Compound  Symmetry  Case  Method  Remark  Result  measured
ordered SnW0.5Mo0.5Te4  P3m1  -  vdW-DF  -  mean density of states in a window of roughly ±0.4 eV centred on EF 0.381 states/eV per atom  -
Zr6C2O  P42/mnm  -  PBEsol  -  mean density of states in a window of roughly ±0.4 eV centred on EF 0.597 states/eV per atom; modulus of rigidity (Hill average) 87.85 GPa; VRH-averaged elastic modulus E 224.9 GPa; elastic constant C11 243.0 GPa; elastic constant C12 164.2 GPa; elastic constant C13 97.65 GPa  -
ordered Hf0.5Zr0.5V3Ge2  Amm2  ε_biax = +1.2% in the (001) plane  r2SCAN+D3(BJ)  doubtful: the average over energy may be far from the value at the Fermi level itself, and can even change the other way  mean density of states in a window of roughly ±0.4 eV centred on EF 0.505 states/eV per atom  -
TiCrNi6  Pmm2  -  PBEsol  -  mean density of states in a window of roughly ±0.4 eV centred on EF 0.972 states/eV per atom; maximum site-projected spin moment 0.878 Bohr magnetons  -
MgCdRh8Zn4Si2  I4/mmm  +3% shear strain between [001] and [100]  r2SCAN+D3(BJ)-ATM+SOC  -  mean density of states in a window of roughly ±0.4 eV centred on EF 0.317 states/eV per atom  -
ordered Cr3Sn0.5Si0.5  P3  -  SCAN+rVV10  -  mean density of states in a window of roughly ±0.4 eV centred on EF 0.786 states/eV per atom  -
ordered In3P0.5Sb1.5Bi  Cm  +2% [001] uniaxial strain  MS1  -  mean density of states in a window of roughly ±0.4 eV centred on EF 0.089 states/eV per atom  -
HfCr4Se8  P-3m1  -  PBEsol  -  mean density of states in a window of roughly ±0.4 eV centred on EF 0.421 states/eV per atom; spin polarization near the Fermi level 56.99 %; maximum site-projected spin moment 2.620 Bohr magnetons  -
Ti3GaN2  P63/mmc  at 5 GPa  HSE06  -  mean density of states in a window of roughly ±0.4 eV centred on EF 0.374 states/eV per atom  -
Gd2BaS3  C2/m  in the unit cell of BaGd2Se3  PBEsol  -  mean density of states in a window of roughly ±0.4 eV centred on EF 2.016 states/eV per atom; maximum site-projected spin moment 6.873 Bohr magnetons  -
ordered Zr0.5Ti0.5Si2  P-1  -  PBEsol  -  mean density of states in a window of roughly ±0.4 eV centred on EF 0.280 states/eV per atom  -
Y3Cu2Pd2Ga4  Cm  +4.5% biaxial strain in the (001) plane, other dimensions held  r²SCAN  -  mean density of states in a window of roughly ±0.4 eV centred on EF 0.581 states/eV per atom; strain energy per atom 43.51 meV/atom; average in-plane normal stress (+ tensile, − compressive) 7.629 GPa  -
ordered Zr5Cu2In0.5Ga0.5  Cmmm  at 5 GPa  PBEsol  -  mean density of states in a window of roughly ±0.4 eV centred on EF 0.809 states/eV per atom  -
chromium diantimonide (CrSb2)  Pnn2  +1% [100] uniaxial strain  LDA  -  mean density of states in a window of roughly ±0.4 eV centred on EF 0.419 states/eV per atom; maximum site-projected spin moment 2.928 Bohr magnetons  unstrained CrSb2 (orthorhombic marcasite, Pnnm): ordered moment = 1.9 μB (for Cr, neutron diffraction)
PtMoGe  Pnma  -  optB88-vdW  -  mean density of states in a window of roughly ±0.4 eV centred on EF 0.742 states/eV per atom  -
Pd3Ni3Ta2Mg4  P4/mmm  -  PBEsol  -  mean density of states in a window of roughly ±0.4 eV centred on EF 0.532 states/eV per atom  -
CoRu8Nb2Ta  Cm  ε_biax = -1.5% in the (001) plane  WC  -  mean density of states in a window of roughly ±0.4 eV centred on EF 1.127 states/eV per atom  -
Ta2Si5C7  R3m  in the unit cell of Ti2Si5C7  r²SCAN  -  mean density of states in a window of roughly ±0.4 eV centred on EF 0.197 states/eV per atom  -
WTaS5  C2/c  -  GAM  -  mean density of states in a window of roughly ±0.4 eV centred on EF 0.512 states/eV per atom  -
SnPbSi4CGe5  R3  +2.4% biaxial strain in the (0001) plane  PBEsol  -  mean density of states in a window of roughly ±0.4 eV centred on EF 0.207 states/eV per atom; strain energy per atom 10.23 meV/atom; average in-plane normal stress (+ tensile, − compressive) 3.258 GPa  -
V2CrCN2  Fmmm  ε_biax = -0.5% in the (001) plane  PBEsol  -  mean density of states in a window of roughly ±0.4 eV centred on EF 0.746 states/eV per atom; maximum site-projected spin moment 1.141 Bohr magnetons; strain energy per atom 1.081 meV/atom; average in-plane normal stress (+ tensile, − compressive) -3.756 GPa  -
Sn4SbAs2  P1  -  LDA  -  mean density of states in a window of roughly ±0.4 eV centred on EF 0.372 states/eV per atom  -
Y6N5F  C2/m  -  optB88-vdW  -  mean density of states in a window of roughly ±0.4 eV centred on EF 0.210 states/eV per atom  -
C14 TiCr2  P63/mmc  -2.25% biaxial strain in the (10-10) plane, other dimensions held  LDA  -  mean density of states in a window of roughly ±0.4 eV centred on EF 0.745 states/eV per atom  -
Mo2NbO8  P-3m1  in the unit cell of CrMo2O8  LDA  -  mean density of states in a window of roughly ±0.4 eV centred on EF 0.264 states/eV per atom  -
spinel Ti2MgO4  -  ε_biax = -3.6% in the (111) plane  r²SCAN  -  mean density of states in a window of roughly ±0.4 eV centred on EF 0.576 states/eV per atom; strain energy per atom 25.02 meV/atom; average in-plane normal stress (+ tensile, − compressive) -10.12 GPa  -
Nb6MoNi5  Immm  -  r²SCAN  -  mean density of states in a window of roughly ±0.4 eV centred on EF 1.108 states/eV per atom  -
Al2Co2AuFeTi2  P-4m2  +1.5% biaxial strain in (001), no Poisson relaxation  PBEsol  -  mean density of states in a window of roughly ±0.4 eV centred on EF 0.612 states/eV per atom; maximum site-projected spin moment 1.078 Bohr magnetons; strain energy per atom 7.227 meV/atom; average in-plane normal stress (+ tensile, − compressive) 5.605 GPa  -
VRu2O6  P4_2/mnm  in the unit cell of Ta2VO6  HISS  -  mean density of states in a window of roughly ±0.4 eV centred on EF 0.216 states/eV per atom  -
WCr3B4  Pc  ε_biax = -1.2% in the (001) plane  PBEsol  -  mean density of states in a window of roughly ±0.4 eV centred on EF 0.564 states/eV per atom; strain energy per atom 5.478 meV/atom; average in-plane normal stress (+ tensile, − compressive) -8.338 GPa  -
Pt3PdSi4  P-1  -  HSE06  -  mean density of states in a window of roughly ±0.4 eV centred on EF 0.197 states/eV per atom  -
MoTiZr2S8  P-3m1  -  r2SCAN+D3(BJ)  -  mean density of states in a window of roughly ±0.4 eV centred on EF 0.269 states/eV per atom  -